When K2NaSb (space group Cmcm) is calculated with HSE06, the computed E_g is 0.83 eV.
When Na16In2S7 (space group P4/mmm) is calculated with r2SCAN+rVV10, the computed E_g is 0.00 eV.
When Sr4ON2 (space group C2/m) is calculated with HSE06, the computed E_g is 0.60 eV.
When KCl3 (space group Pnma) is calculated with r2SCAN+rVV10, the computed E_g is 2.89 eV.
When IBr (space group Cmcm) is calculated with G0W0 with spin-orbit coupling, the computed E_g is 2.89 eV.
We ran r2SCAN+rVV10 on Y2SnCl2 (space group R-3m) and found that its computed E_g is 0.00 eV.
We ran HSE06 on ZnC2PH6Cl (space group Cmc21) and found that its computed E_g is 3.83 eV.
When AlSb (space group F-43m) (NSP calculation) is calculated with r2SCAN, the computed E_g is 1.50 eV. Experiment gives AlSb (F-43m) a band gap of 1.6 eV.
When In2AsP (space group P3m1) is calculated with HSE06+D3, the computed E_g is 0.97 eV.
When NdTiNbO6 (space group P2_1/c) is calculated with DD-r2SCANH (remark: 4f levels left out), the computed E_g is 5.05 eV.
We ran HSE06 on defect chalcopyrite ZnAl2Te4 and found that its computed E_g is 2.52 eV.
When KSiBH6 (space group R3m) is calculated with HSE06, the computed E_g is 6.13 eV.
We ran G0W0 with spin-orbit coupling on NaBa2NH2 (space group P-3m1) and found that its computed E_g is 2.27 eV.
We ran HSE06 on gamma-LiIO3 and found that its computed E_g is 5.28 eV. Experimentally, LiIO3 (P63) has a band gap of 4.0 eV (room-temperature experimental gap).
When ThOF (space group F-43m) is calculated with r2SCAN+rVV10, the computed E_g is 0.00 eV.
When KGeSiH (space group P6_3mc) is calculated with HSE06, the computed E_g is 2.16 eV.